[PBE] NaMn2InTe4 (I-42m), +4.5% uniaxial strain along [110], other dimensions held: total magnetic moment per atom = 0.00 μB per atom
[PET-OMat-S (machine-learned potential)] VNbC2 (P-6): lowest zone-center optical phonon frequency (negative if imaginary) = 155.2 cm⁻¹
[PET-MAD-S 1.6 (machine-learned potential)] tetragonal Ti7C3N4 (I4mm), at 3 GPa: V/N = 9.7 Å3/atom
[PBEsol] Hf5CN4 (R-3m), -1.2% biaxial strain in the (0001) plane: near-Fermi-level density of states (DOS, window half-width ≈ 0.2 eV) = 0.289 states/eV per atom, energy relative to the unstrained structure = 5.602 meV atom⁻¹, mean in-plane normal stress in the tension-positive convention = -6.166 GPa
[PET-OMat-S (machine-learned potential)] hcp Ag (P63/mmc): lowest zone-center optical phonon frequency (negative if imaginary) = 65.95 cm⁻¹
[Stillinger-Weber (force field)] trigonal ordered Hg0.25Zn0.75S0.5Te0.5 (P3m1): second-order elastic constant C44 = 24.56 GPa
[PET-OMat-S (machine-learned potential)] Na2LiTe3 (Cmcm): ΔEf = -0.69 eV/atom
[r2SCAN] tetragonal Sr2TiPbO6 (I4/m): computed direct gap Eg,dir = 2.217 eV
[PET-OMat-S (machine-learned potential)] AgIn4AuSn4 (C2), +0.8% biaxial strain in the (010) plane: energy relative to the unstrained structure = 0.473 meV atom⁻¹, mean in-plane normal stress in the tension-positive convention = 0.345 GPa
[PBE+D3(BJ)] trigonal In6Ga6TeS2Se9 (P31m), +1.2% biaxial strain in the (0001) plane: V/N = 27.5 Å3/atom
[SevenNet-0 (machine-learned potential)] trigonal TlIn3As4 (P3m1): Hill-averaged shear modulus GH = 14.50 GPa, Young's modulus (Voigt–Reuss–Hill average) = 39.03 GPa, second-order elastic constant C11 = 61.67 GPa, second-order elastic constant C12 = 33.24 GPa, second-order elastic constant C13 = 31.01 GPa, second-order elastic constant C33 = 65.74 GPa
[r2SCAN] GaAl2InO6 (R3), +0.75% shear strain between [1-100] and [0001]: nearest-neighbor distance averaged over all atoms = 1.919 Å, minimum first-shell coordination distance d_min of Al = 1.882 Å, maximum first-shell bond length around aluminum = 2.012 Å
[LDA] Bi2Te2Se, sheet, -0.75% biaxial strain in its plane: ionization energy = 5.44 eV
[r2SCAN+rVV10] tetragonal Sr3HfMn2O9 (P4mm), -2.25% biaxial strain in the (001) plane: near-Fermi-level density of states (DOS, window half-width ≈ 0.4 eV) = 0.180 states/eV per atom, maximum local spin moment = 2.745 μB
[SevenNet-0+D3(BJ) (machine-learned potential)] MgZn6O7 (R3m): ΔEf = -1.65 eV/atom
[PBE] VTe2, sheet: work function = 4.57 eV
[PBE+D3(BJ)] LiMo3S6 (P-3m1), at 4.5 GPa: near-Fermi-level density of states (DOS, window half-width ≈ 0.2 eV) = 0.523 states/eV per atom
[PBEsol] monoclinic HfGeO4 (C2/m): computed band-gap energy = 3.44 eV
[PBE] trigonal TiO2 (P3221), on the lattice of GeO2: lowest zone-center optical phonon frequency (negative if imaginary) = 114.3 cm⁻¹
[WC] ScBi2FeO6 (R3) (remark: doubtful: it includes the strain energy of another functional's geometry): ΔEf = -1.81 eV/atom
[r2SCAN] β-NiAl: V/N = 11.7 Å3/atom; vs expt.: volume = 11.96 Å³/atom (diffraction)
[LDA] MnFe2Ni3 (P4/mmm), +0.8% biaxial strain in the (001) plane: relative change in the (001) interplanar spacing = -0.819 %
[CHGNet 0.3.0+D3(BJ) (machine-learned potential)] tetragonal SrZrO3, +1.2% biaxial strain in the (001) plane: V/N = 14.3 Å3/atom; vs expt.: unstrained SrZrO3 (Pnma): volume = 13.79 Å³/atom (diffraction)
[r2SCAN] trigonal ordered PbGe2.5Si2.5 (P3m1), +0.8% biaxial strain in the (0001) plane: near-Fermi-level density of states (DOS, window half-width ≈ 0.4 eV) = 0.076 states/eV per atom, energy relative to the unstrained structure = 1.349 meV atom⁻¹, mean in-plane normal stress in the tension-positive convention = 1.168 GPa